Q: What does r2SCAN meta-GGA give for a neutral gallium vacancy defect in Pd4Cu3Ga2 (space group P-3m1)?
A: The change in total supercell magnetisation on introducing a vacancy is 0.00 μ_B.

Task: estimate the r2SCAN meta-GGA result for an ErCu4Be(0001) slab (space group R3m).
Answer: E_surf 1.8 J m⁻²

Task: estimate the r2SCAN+rVV10 result for LuInO3 (space group P63cm).
Answer: mass density 8.36 g/cc, decomposition energy ΔE_d (compound minus competing phases) 33 meV per atom and cohesive energy (E_coh) 6.04 eV atom⁻¹
Experimentally, it has a density of 8.3 g/cm³.

Task: estimate the r2SCAN meta-GGA result for a Ta2V3Si(10-10) slab (space group P63/mmc).
Answer: electron work function 4.4 eV

Q: What does RPBE give for Ta8Ru (space group I4/mmm) (remark: −2.78 eV on another face)?
A: The N adsorption energy (RPBE) is -2.20 eV.

Task: estimate the revTPSS result for Pd3Te2 (space group Cmcm).
Answer: mass density 9.97 g/cc and DOS at E_F 0.53 per eV per atom
Experiment gives Pd3Te2 (Cmcm) a density of 9.87 g/cm³ (Rh3Te2 type, X-ray density, X-ray diffraction).

Q: What does r2SCANh give for Ag15CuAl16Se8S24 (space group P1)?
A: The theoretical bandgap is 2.7 eV.

Q: What does r2SCAN meta-GGA give for Zr3WN6 (space group Iba2)?
A: The volume is 13 Å³ per atom.

Q: What does HSE06 hybrid DFT give for BaGa4O7 (space group C2/c)?
A: The theoretical direct band gap is 4.25 eV, the theoretical energy gap including spin-orbit interaction is 4.25 eV, the mass density is 4.85 g/cc and the decomposition energy ΔE_d (compound minus competing phases) is -8 meV per atom.

Q: What does r2SCAN+rVV10 give for the (0001) facet of Ga2Se3 (gallium sesquiselenide) (space group R-3m)?
A: The electron work function is 6.1 eV.

Q: What does r2SCAN+rVV10 give for a neutral selenium vacancy defect in Pb7Bi4Se13 (space group C2/m) (Se-rich limit)?
A: The defect formation enthalpy ΔH_f is 2.1 eV.

Q: What does r2SCAN+rVV10 give for VOCl (space group Pmmn)?
A: The maximum local moment m_max is 1.48 μ_B, the J_s is 0.00 T and the ferromagnetic stabilization energy relative to the lowest competing magnetic order is -19 meV per magnetic atom.
In the lab, it shows an ordered moment of 1.3 μB (for V, roughly, at 2 K, by neutron diffraction, on a powder).

Q: What does r2SCAN meta-GGA give for a CaSbO3(10-11) slab (space group R3)?
A: The E_surf is 0.7 J m⁻².

Q: What does r2SCAN meta-GGA give for a CeCuGe2(001) slab (space group Cmcm)?
A: The E_surf is 1.0 J m⁻².

Q: What does r2SCAN meta-GGA give for the (001) surface of RbKCO3 (space group C2/c) (remark: may be polar)?
A: The E_surf is 0.6 J m⁻².

Q: What does r2SCAN meta-GGA give for the (107) surface of NbAs (space group I41md)?
A: The E_surf is 2.0 J m⁻².

Q: What does DD-RSH-CAM with spin-orbit coupling give for Cd2ZnSe3 (space group Imm2)?
A: The theoretical E_g^dir − E_g (DD-RSH-CAM) is 0.00 eV.

Q: What does r2SCAN+rVV10 give for Cu2CdSiSe2S2 (space group C2)?
A: The shear modulus μ is 28 GPa and the Young's modulus is 75 GPa.

Q: What does r2SCAN meta-GGA give for Dy3Rh8Sb4 (space group Fm-3m) (remark: 4f levels left out)?
A: The theoretical bandgap is 0.0 eV.

Task: estimate the r2SCAN meta-GGA result for HfTi2C (space group Cmmm).
Answer: mass density 7.61 g/cc, decomposition energy ΔE_d (compound minus competing phases) 77 meV per atom, cohesive energy (E_coh) 6.34 eV atom⁻¹ and DOS at E_F 0.72 per eV per atom

Q: What does r2SCAN meta-GGA give for the (110) surface of ZrCuAu (space group I4mm)?
A: The electron work function is 4.2 eV.

Task: estimate the r2SCAN+U result for RuMo7(P2O7)8 (space group P-1).
Answer: bulk modulus B 63 GPa

Q: What does r2SCAN meta-GGA give for a Dy2RuGe2(20-1) slab (space group C2/m)?
A: The E_surf is 1.0 J m⁻².

Task: estimate the r2SCAN meta-GGA result for Zr5CuSn3 (space group P63/mcm).
Answer: volume 21 Å³ per atom

Q: What does HSE06, as a correction to r2SCAN+rVV10 give for a CdSbP(11-2) slab (space group C2)?
A: The ionization energy (HSE06) is 5.09 eV and the depth of the HSE06 conduction band minimum below the vacuum level is 4.41 eV.

Task: estimate the r2SCAN meta-GGA result for θ-Fe4Al13.
Answer: theoretical bandgap 0.0 eV

Q: What does r2SCAN+rVV10 give for vanthoffite Na6Fe(SO4)4?
A: The formation enthalpy is -1.9 eV atom⁻¹.

Q: What does BEEF-vdW give for ScCuSn (space group P63mc) (compare: structure)?
A: The formation energy calculated with the BEEF-vdW functional is -0.503 eV atom⁻¹, the formation energy uncertainty from the BEEF-vdW ensemble is 0.103 eV atom⁻¹, the BEEF-vdW error estimate for the energy above the trial's reported lower-lying structure is 44 meV per atom and the ensemble fraction with E < E(lower structure reported in the trial) is 55 %.

Task: estimate the r2SCAN+rVV10 result for CuC6O2NH4 (space group P21/c).
Answer: net spin moment 0.0 μ_B/atom

Q: What does r2SCAN meta-GGA give for CuVO3 (space group R3c)?
A: The net spin moment is 0.0 μ_B/atom.

Task: estimate the r2SCAN meta-GGA result for Ti5Te (space group C2/m).
Answer: mass density 5.69 g/cc, decomposition energy ΔE_d (compound minus competing phases) 52 meV per atom, cohesive energy (E_coh) 4.53 eV atom⁻¹ and DOS at E_F 0.71 per eV per atom

Task: estimate the HSE06 hybrid DFT result for PbSi4Te4Se (space group R3m).
Answer: theoretical direct band gap 0.35 eV and theoretical energy gap including spin-orbit interaction 0.10 eV